Calculated properties

BaCa2CuSr [P4/mmm, No. 123] | PET-OMat-S (machine-learned potential) | V/N 42.1 Å³/atom
AlIrMo4Nb2 [Pm, No. 6] | PET-OMAD-S (machine-learned potential) | VRH shear modulus G 105.1 GPa | VRH Young's modulus 272.4 GPa | Poisson's ratio (Hill) 0.296 | isotropic aggregate V_P 5.871 km/s | polycrystalline transverse sound velocity 3.160 km/s | elastic-constant Debye temperature T_D 420.7 K
FeNi2Te4 [C2/m, No. 12], +1% equibiaxial strain in (001) | r²SCAN | lowest optical-branch frequency at the BZ center (negative for an imaginary mode) 56.33 cm⁻¹
NbTa4W [C2/m, No. 12], +1.6% equibiaxial strain in (010) | PET-OMAD-S (machine-learned potential) (remark: without LO-TO splitting) | ω_max(Γ) 196 cm⁻¹
InSrZn3 [I4mm, No. 107] | GGA-PBEsol | N(E) within ~0.2 eV of E_F 0.450 states/eV per atom
2H-MoTe2 [P63/mmc], at 3 GPa | rev-vdW-DF2 | lowest optical-branch frequency at the BZ center (negative for an imaginary mode) 34.10 cm⁻¹ | orientation-averaged phonon thermal conductivity at room temperature 16.30 W m⁻¹ K⁻¹ | κ_L (⊥ c, 300 K) 21.62 W m⁻¹ K⁻¹ | κ_L along the c axis at room temperature 5.682 W m⁻¹ K⁻¹ | isotropic average of the lattice thermal conductivity tensor at room temperature in the absence of isotopic disorder 17.44 W m⁻¹ K⁻¹ [experiment: MoTe2 (P63/mmc) at ambient pressure: thermal conductivity 2.5 W/(m K) (single crystal, along c, 300 K, TDTR), thermal conductivity 19 W/(m K) (single crystal, in the basal plane, 300 K, beam-offset TDTR)]
CuSn3Sr2 [Cm, No. 8] | rev-vdW-DF2 | formation energy per atom -0.42 eV/atom
Be2P2Sr [I4/mmm, No. 139] | GGA-PBEsol | formation energy per atom -0.74 eV/atom
IrSr2Zn [R3m, No. 160] | MS1 | formation energy per atom -0.23 eV/atom
Ag2AuZr [Pmm2, No. 25] | GGA-PBEsol | N(E) within ~0.2 eV of E_F 0.614 states/eV per atom | average Fermi velocity 4.549 10⁵ m/s | VRH shear modulus G 34.55 GPa | VRH Young's modulus 95.12 GPa | isotropically averaged Drude plasma energy 4.859 eV | mean ρ_0 × λ over crystal directions 11.33 10⁻¹⁶ Ω m²
Ga2TaTi4V [I4/mmm, No. 139], -2% equibiaxial strain in (001) | r2SCAN+SOC | theoretical band gap 0.00 eV
F4FeLi [Cmmm, No. 65] | HSE | theoretical band gap 4.58 eV
MgRhRuSi [F-43m, No. 216] | r²SCAN | bulk resistivity at room temperature 3.4 uOhm cm
LiO [P-6m2, No. 187], applied [0001]–[11-20] shear of +1.5% | HSE | theoretical band gap 4.11 eV [experiment: unstrained LiO (P63/mmc): optical gap 3.0 eV (powder, 295 K, UV/Vis diffuse reflectance)]
BaFeO6Se [P312, No. 149], in the BaFeTeO6 lattice | r²SCAN (remark: doubtful: the run may have ended in a false, metastable or unconverged electronic or spin state) | lowest optical-branch frequency at the BZ center (negative for an imaginary mode) -1371 cm⁻¹
Al2PSb [P-4m2], +2% biaxial strain in the (110) plane, other dimensions held | r²SCAN | E(ε) − E(0) 9.388 meV atom⁻¹ | mean in-plane normal stress in the tension-positive convention 2.928 GPa
CNH6F [R3m, No. 160] | PBEsol+D3(BJ) (remark: without LO-TO splitting) | ω_max(Γ) 3014 cm⁻¹
Zn2SnTe2Se2 [P2] | PET-MAD-S 1.6 (machine-learned potential) | V/N 28.9 Å³/atom
chalcopyrite MgP2Si [I-42d, No. 122], +2% axial strain along [110] at fixed cross-section | GGA-PBEsol | E(ε) − E(0) 3.146 meV atom⁻¹ | tension-positive uniaxial stress 2.409 GPa
MoSi2Ti3 [P4/mmm, No. 123] | GGA-PBEsol | B_0 158 GPa
FeHgPt2 [P4/mmm, No. 123] | SOGGA | N(E) within ~0.2 eV of E_F 0.590 states/eV per atom | average Fermi velocity 5.096 10⁵ m/s | spin polarization near the Fermi level -46.55 % | maximum local spin moment 2.982 μB
In2Ga2S3Te [P3m1] | r2SCAN+D3(BJ) (remark: without LO-TO splitting) | ω_max(Γ) 303 cm⁻¹
Cu2HfMn2Zn [Imm2, No. 44] | GGA-PBEsol | polycrystalline transverse sound velocity 2.774 km/s | elastic-constant Debye temperature T_D 392.6 K
As4In6PSb [Pmm2, No. 25] | PET-OMAD-S (machine-learned potential) | V/N 28.7 Å³/atom
F6HgKLi [P312, No. 149] | AM05 | N(E) within ~0.2 eV of E_F 1.132 states/eV per atom
Ba2MgTeO6 [Fm-3m] | r²SCAN (remark: without LO-TO splitting) | ω_max(Γ) 722 cm⁻¹ [experiment: highest zone-centre phonon 724 cm⁻¹ (powder, Raman)]
As2NiSrTi [I-4m2, No. 119] | HSE (remark: doubtful) | theoretical band gap 0.47 eV
AlLaZnIn2 [I4mm] | SevenNet-0 (machine-learned potential) | formation energy per atom -0.38 eV/atom
Al2SSe2 [Cc], +1% biaxial strain in the (010) plane | r²SCAN | d_max from Se to its first coordination shell 2.449 Å | out-of-plane strain normal to (010) -0.560 %
CdNa2STe [P3m1, No. 156], applied [1-100]–[0001] shear of +2.25% | GGA-PBEsol | E(ε) − E(0) 0.591 meV atom⁻¹ | shear stress component 0.329 GPa
Mg2O6SiSn [C2/m, No. 12] | GGA-PBEsol | V/N 9.5 Å³/atom
AsBaBrMg [P4/nmm, No. 129] | r²SCAN (remark: without LO-TO splitting) | ω_max(Γ) 270 cm⁻¹